ordered HgSe<sub>0.25</sub>S<sub>0.75</sub> in Cmmm, cell parameters taken from Pb<sub>4</sub>SeS<sub>3</sub>; r²SCAN; density of states N(E) averaged over approximately E<sub>F</sub> ± 0.2 eV 0.623 states/eV per atom
PrNi<sub>5</sub> in P6/mmm, +1.6% (0001) biaxial strain; PBEsol (remark: doubtful: the cells may differ in a second way, such as a distortion that only some of them made, so their differences needn't come from the stated change); density of states N(E) averaged over approximately E<sub>F</sub> ± 0.2 eV 2.148 states/eV per atom
MnFe<sub>6</sub>Pt in Pmm2; PBEsol; density of states N(E) averaged over approximately E<sub>F</sub> ± 0.2 eV 1.000 states/eV per atom; near-E<sub>F</sub> spin polarization 20.63 %; largest on-site spin moment 2.651 μB
CoGe<sub>2</sub> (cobalt digermanide) in C2/m, +1% (001) biaxial strain; HSE06; density of states N(E) averaged over approximately E<sub>F</sub> ± 0.2 eV 0.354 states/eV per atom
NpRu2Si2 in I4/mmm; r²SCAN+SOC; density of states N(E) averaged over approximately E<sub>F</sub> ± 0.2 eV 0.601 states/eV per atom; largest on-site spin moment 3.498 μB; largest orbital moment magnitude on any atom 1.539 μB; vs expt.: ordered moment 1.5 μB (for Np)
Ti<sub>4</sub>ReCo in Cmmm; HSE06; density of states N(E) averaged over approximately E<sub>F</sub> ± 0.2 eV 0.824 states/eV per atom; arithmetic mean of the Voigt and Reuss shear moduli 87.54 GPa; modulus of elasticity (Hill average) 225.0 GPa; Poisson's ratio from the Hill-averaged bulk and shear moduli 0.285; polycrystalline P-wave velocity 5.984 km/s; S-wave velocity of the polycrystalline material 3.280 km/s
WCuAl in Imma; r²SCAN+rVV10; density of states N(E) averaged over approximately E<sub>F</sub> ± 0.2 eV 0.294 states/eV per atom
MgHf<sub>3</sub>N<sub>4</sub> in I4/mmm, uniaxially strained by +2.25% along [001]; WC; density of states N(E) averaged over approximately E<sub>F</sub> ± 0.2 eV 0.196 states/eV per atom
ScTaCoSi<sub>2</sub> in C2/m; r²SCAN; density of states N(E) averaged over approximately E<sub>F</sub> ± 0.2 eV 0.601 states/eV per atom
YNi<sub>2</sub>B<sub>2</sub>C (yttrium nickel borocarbide) in I4/mmm, shear strain of +3% between the [001] and [100] directions; r²SCAN; density of states N(E) averaged over approximately E<sub>F</sub> ± 0.2 eV 0.482 states/eV per atom; E<sub>strain</sub> 1.991 meV atom⁻¹; shear stress σ<sub>s</sub> 2.002 GPa
BaAu2Si in P63/mmc; PBEsol (remark: doubtful: the average over energy may be far from the value at the Fermi level itself, and can even change the other way); density of states N(E) averaged over approximately E<sub>F</sub> ± 0.2 eV 0.446 states/eV per atom
MoNi<sub>5</sub> in P-62m, under 10 GPa; r²SCAN; density of states N(E) averaged over approximately E<sub>F</sub> ± 0.2 eV 1.055 states/eV per atom